First-principles data

BiSbTl$_{2}$ (P4/mmm, tetragonal), +1% uniaxial strain along [001] by DFT (PBE) -> calculated energy gap 0.00 eV
Cd$_{2}$La (P6/mmm, hexagonal) by DFT-LDA -> atomic volume 24.4 Å³ per atom
Ga$_{3}$InSe$_{3}$Te (P3m1, trigonal), at 3 GPa by HSE06+D3(BJ) -> calculated energy gap 0.45 eV
ordered PtGe$_{0.25}$Si$_{0.75}$ (R3m, rhombohedral) by DFT (PBE) -> atomic volume 15.6 Å³ per atom
SrTiO$_{3}$ (strontium titanium oxide) (R3m, rhombohedral), +2.25% biaxial strain in the (11-20) plane by GLLB-SC (remark: doubtful: the cells may differ in a second way, such as a distortion that only some of them made, so their differences needn't come from the stated change) -> calculated energy gap 4.31 eV; vs experimental value: unstrained SrTiO3 (Pm-3m): band gap = 3.2 eV (powder, photoelectrochemical photocurrent spectrum)
TaMoSe4 (Pmmn), +3% biaxial strain in the (010) plane, other dimensions held by PBE+D3(BJ) -> strain energy 21.72 meV per atom, avg. in-plane stress (+ = tension) 5.478 GPa
ordered MoS$_{0.5}$Se$_{1.5}$ (Pmn2$_{1}$, orthorhombic) by MACE-MPA-0+D3(BJ) (machine-learned potential) -> atomic volume 19.7 Å³ per atom
gamma-Ge3N4 (Fd-3m) by HSE06@PBE -> calculated energy gap 3.06 eV
FeCoNi2 (Pmmm), -3% biaxial strain in the (001) plane by DFT (PBEsol) -> spin polarisation near the Fermi level -64.02 %, largest atomic spin magnetic moment 2.563 Bohr magnetons, avg. in-plane stress (+ = tension) -15.87 GPa
ordered Mg$_{0.5}$Zn$_{0.5}$O (R$\bar{3}$m, rhombohedral) by WC -> calculated energy gap 2.35 eV; vs experimental value: Mg0.5Zn0.5O (alloy, P63mc): band gap = 4.5 eV (film)
Hg$_{6}$SeTe$_{5}$ (P3m1, trigonal), +2.4% shear strain between [1-100] and [0001] by Stillinger-Weber (force field) -> strain energy 0.785 meV per atom, shear stress component 0.320 GPa
cubic double perovskite Ba$_{2}$BiO$_{6}$Ta, +0.8% biaxial strain in the (001) plane by hybrid DFT (HSE06) -> calculated direct band gap 3.790 eV; vs experimental value: Ba2BiO6Ta (R-3): band gap = 3.2 eV (film, 40 nm, optical absorption)
BiPtSb (R3, rhombohedral), -0.5% biaxial strain in the (0001) plane by DFT (PBE) -> atomic volume 25.4 Å³ per atom
CSi3 (Pm) by rev-vdW-DF2 -> atomic volume 15.0 Å³ per atom
CrHfN$_{2}$ (P$\bar{3}$m1, trigonal) by DFT (PBE) -> heat of formation -0.87 eV/atom
TiVO3 (R-3), +2% biaxial strain in the (0001) plane, other dimensions held by DFT (PBE) (remark: not the ground state) -> mean nearest-neighbour distance 2.010 angstrom, min. Ti–1NN distance 1.996 angstrom, distance from Ti to its farthest first-shell neighbor 2.117 angstrom